First-principles data

## SrFe2Se4 (I4/m, #87), biaxially strained by +2.4% in the (001) plane
SevenNet-0 (machine-learned potential) results
average volume per atom: 24.9 Å^3/atom

## YAg2Al2 (I4/mmm, #139)
GAM results
remark: doubtful: it relaxed to a cell whose proportions differ from the given one's by over 8%
average volume per atom: 20.3 Å^3/atom

## PbTi3O7 (P21/m, #11)
GFN1-xTB (tight binding) results
average volume per atom: 10.7 Å^3/atom

## BaGa2HfO6 (R-3, #148)
rSCAN results
average volume per atom: 15.0 Å^3/atom

## HfZrTi6Mn4 (I4/mmm, #139), 15 GPa
r²SCAN results
average volume per atom: 14.0 Å^3/atom

## SrCrF6 (R-3m)
LDA results
average volume per atom: 11.5 Å^3/atom
experiment: volume = 12.52 Å³/atom (diffraction)

## γ-MoC (P-6m2), +0.75% biaxial strain in the (0001) plane
SCAN results
average volume per atom: 10.4 Å^3/atom

## W2Co3Ni3 (R32), +2.25% biaxial strain in the (0001) plane
EAM (force field) results
average volume per atom: 12.9 Å^3/atom